Computed values

Compound & Space group & Case & Theory & Remark & Result & expt. \\
\hline
germanium telluride & Ibam, no. 72 & - & r2SCAN meta-GGA & doubtful: it includes the strain energy of another functional's geometry & formation energy 0.10 eV per atom & GeTe (R3m): formation enthalpy = -49.5 kJ/mol (powder, 298 K) \\
tin disulfide & - & 2D sheet & DFT-LDA & - & electron affinity 5.41 eV & - \\
LaCu2InO4 & C2/m & +1% biaxial strain in the (001) plane & DFT (PBE) & - & energy relative to the unstrained cell 1.462 meV/atom; mean in-plane stress, positive in tension 1.432 GPa & - \\
Zr$_{2}$HfGeO$_{8}$ & P$\bar{4}$m2, no. 115 & pressure: 8 GPa & DFT (PBEsol) & - & volume 10.4 Å³ per atom & - \\
MoHfTi$_{2}$C$_{4}$ & C2/m, no. 12 & -1.2% [010] uniaxial strain & r2SCAN meta-GGA & - & volume 10.7 Å³ per atom & - \\
Al$_{2}$GaYN$_{4}$ & P$\bar{4}$2m, no. 111 & strained +5.4% in shear between [110] and [001] & TPSS & - & mean electron effective mass 0.23 electron masses & - \\
ideal beta-cristobalite germanium dioxide & - & - & DFT (PBE) & - & density 2.716 g/cm³ & GeO2 (amorphous, vitreous): density = 3.637 g/cm³ (298 K) \\
K$_{2}$ClBr & R$\bar{3}$m, no. 166 & - & HSE06@PBE & - & calculated smallest direct gap 5.614 eV & - \\
HfTi3O8 & C2/m & -1% biaxial strain in the (100) plane & DFT (PBEsol) & - & longest distance from Ti to its first shell of neighbours 2.016 Å; strain normal to the (100) plane 1.293 % & - \\
SnZn$_{2}$GeO$_{6}$ & R3, no. 146 & (0001)-plane biaxial strain: +1.5% & rigid-ion Morse (force field) & - & volume 10.7 Å³ per atom & - \\
Ca$_{3}$CSe & Pm$\bar{3}$m, no. 221 & - & DFT-LDA & - & formation energy -0.72 eV per atom & - \\
CuCNSe & R3m, no. 160 & lattice fixed to that of CuCNS & DFT (PBEsol) & - & lowest optical phonon at the zone centre (negative if imaginary) 87.55 cm⁻¹; mean electronic relative permittivity 5.561; long-wavelength refractive index (mean over directions) 2.358; birefringence (extraordinary less ordinary index) 0.522 & - \\
Pt2Cu3 & P-3m1 & - & r2SCAN meta-GGA & - & bulk modulus 160 GPa & - \\
Hf3Zr & Pmm2 & at 2 GPa & DFT-LDA & - & volume 20.7 Å³ per atom & - \\
Hf$_{6}$C$_{5}$N & C2/m, no. 12 & - & optB88-vdW & - & density of states within about 0.4 eV of the Fermi level 0.143 states/eV per atom & - \\
PtNi4 & R-3m & +2% biaxial strain in the (0001) plane & PW91 & - & net magnetic moment 0.59 μB per atom & - \\